Computed values

Compound & Space group & System & Method & Remark & Result & lab value \\
\hline
trigonal Te & P3121 & - & DFT (PBEsol) & - & cell volume per atom 31.8 Å³ per atom & volume 33.94 Å³/atom (diffraction) \\
rhombohedral WSTe & R3m & - & PBE+D3(BJ) & - & cell volume per atom 20.6 Å³ per atom & - \\
Sb2SeTe2 & - & 2D slab, +1.5% in-plane biaxial strain & PET-OMat-S (machine-learned potential) & - & energy relative to the unstrained structure 3.049 meV atom⁻¹; mean normal membrane stress (tension positive) 1.003 N/m & - \\
tetragonal ZnSnO2 & P4mm & external pressure of 6 GPa & vdW-DF-cx & doubtful & directionally averaged hole effective mass (harmonic mean) 0.446 m0 & - \\
tetragonal SbCrO3 & P4mm & external pressure of 6 GPa & SevenNet-0 (machine-learned potential) & - & cell volume per atom 11.7 Å³ per atom & - \\
SiGe & Pmm2 & +1.5% biaxial strain in the (001) plane & GFN1-xTB (tight binding) & without LO-TO splitting & maximum zone-center phonon frequency (no LO-TO splitting) 413 cm-1 & Si0.5Ge0.5 (diamond-type random alloy, Fd-3m): highest zone-centre phonon 490 cm⁻¹ (film, 300 K, Raman scattering) \\
rhombohedral Sb2VFeO6 & R3 & - & DFT (PBE) & not the ground state & near-Fermi-level density of states (DOS, window half-width ≈ 0.2 eV) 0.762 states/eV per atom; spin polarization near the Fermi level 25.47 %; largest local spin magnetic moment μ_spin 3.651 μB & - \\
orthorhombic PbSi2C3 & Imm2 & +2.4% [010] uniaxial strain & PBE0@PBE & - & theoretical smallest valence-to-conduction band gap at the same k-point 1.906 eV & - \\
rhombohedral Ti4NbN5 & R-3m & +1.5% [0001] uniaxial strain & GFN1-xTB (tight binding) & - & energy relative to the unstrained structure 1.767 meV atom⁻¹; uniaxial stress (+ tensile, − compressive) 3.927 GPa & - \\
cubic YScFe4 & F-43m & (001) biaxial strain, ε = -1.5% & PBE+rVV10L & - & magnetization M 0.89 Bohr magnetons per atom & - \\
hexagonal LiZnSb & P63mc & -2.4% [010] uniaxial strain & DFT-LDA & - & cell volume per atom 18.7 Å³ per atom & - \\
tetragonal MnFe2Pd3 & P4/mmm & sheared by +4.5% between the [001] and [100] axes & DFT (PBEsol) & - & near-Fermi-level density of states (DOS, window half-width ≈ 0.2 eV) 0.731 states/eV per atom; spin polarization near the Fermi level -60.62 %; largest local spin magnetic moment μ_spin 3.778 μB & - \\
trigonal Ge3Sn2C3 & P3m1 & external pressure of 2 GPa & rev-vdW-DF2 & - & lattice constant a 2.976 angstrom; c-axis length 16.50 angstrom; density ρ 6.445 g/cc; average nearest-neighbor distance 2.049 angstrom; minimum distance from Sn to its nearest neighbors 2.210 angstrom; maximum distance from Sn to its first-shell neighbors 2.976 angstrom & - \\
LaScO3 & P3m1 & - & DFT (PBEsol) & - & electron band mass 1.01 m0 & - \\
monoclinic Sn3Si5Ge8 & Cm & Cm ordering, 46% unlike pairs & revTPSS & doubtful: it includes the strain energy of another functional's geometry & formation energy per atom 0.08 eV per atom & - \\
Ge2ZrNbO6 & Amm2 & - & r2SCAN meta-GGA & - & density ρ 5.128 g/cc; average nearest-neighbor distance 1.925 angstrom; lattice constant a 8.197 angstrom; lattice parameter b 5.779 angstrom; c-axis length 5.816 angstrom; avg. NN distance at the Nb site (4 neighbors) 2.011 angstrom & - \\
tetragonal BaSrTi2O6 & P4/mmm & (110) biaxial strain, ε = -2% & PET-MAD-S 1.6 (machine-learned potential) & - & cell volume per atom 12.0 Å³ per atom & - \\
monoclinic ZrMo5N6 & C2/m & - & PET-OMAD-S (machine-learned potential) & - & cell volume per atom 10.1 Å³ per atom & - \\
trigonal Ga2InB3P6 & P3m1 & - & WC & doubtful: it includes the strain energy of another functional's geometry & formation energy per atom 0.17 eV per atom & - \\
cubic InN & F-43m & - & DFT (PBEsol) & - & bulk modulus 133 GPa & InN (wurtzite, P63mc): bulk modulus 125 GPa (X-ray diffraction) \\
GaAl3PAs3 & R3m & +2% biaxial strain in the (0001) plane, other dimensions held & DFT (PBE) & - & directionally averaged hole effective mass (harmonic mean) 0.179 m0; energy relative to the unstrained structure 9.352 meV atom⁻¹; average in-plane stress (tensile positive) 3.185 GPa & - \\
LaY2LuO6 & Cm & +1.5% biaxial strain in the (100) plane, other dimensions held & DFT (PBE) & - & electron band mass 1.28 m0 & - \\
LaNbO4 & I41/a & +3% biaxial strain in the (001) plane, other dimensions held & DFT (PBEsol) & doubtful & energy relative to the unstrained structure 21.86 meV atom⁻¹ & - \\
hexagonal LiNi6P4 & P-6m2 & - & r2SCAN meta-GGA & - & cell volume per atom 11.5 Å³ per atom & - \\
rhombohedral In4AlP3As2 & R3m & (0001) biaxial strain, ε = -2.4% & DFT (PBE) & - & cell volume per atom 25.5 Å³ per atom & - \\
orthorhombic TaWMo4P6 & Pmm2 & (010) biaxial strain, ε = -1.6% & PET-MAD-S 1.6 (machine-learned potential) & - & cell volume per atom 14.3 Å³ per atom & - \\
3R-GaSe & - & (0001) biaxial strain, ε = +3% & PBE+D3(BJ) & - & energy relative to the unstrained structure 13.38 meV atom⁻¹; average in-plane stress (tensile positive) 2.893 GPa & - \\
orthorhombic WTi3O8 & C222 & (010) biaxial strain, ε = +3% & DFT (PBEsol) & - & lattice constant a 5.603 angstrom; lattice parameter b 9.036 angstrom; c-axis length 5.606 angstrom; density ρ 5.329 g/cc; average nearest-neighbor distance 1.950 angstrom; minimum distance from O to its nearest neighbors 1.923 angstrom & - \\
monoclinic Bi3SbTe6 & Pm & - & MACE-MPA-0+D3(BJ) (machine-learned potential) & - & cell volume per atom 33.3 Å³ per atom & - \\
cubic NiAg3 & Pm-3m & - & SevenNet-0 (machine-learned potential) & - & bulk modulus 90 GPa & - \\
monoclinic HfZrTi2O8 & Pm & +3% [010] uniaxial strain, lateral dimensions fixed & DFT (PBEsol) & - & energy relative to the unstrained structure 6.414 meV atom⁻¹; uniaxial stress (+ tensile, − compressive) 6.763 GPa & - \\
Ga3Al & P4/mmm & - & DFT (PBEsol) & doubtful & mean Fermi velocity ⟨v_F⟩ 12.20 10⁵ m/s & - \\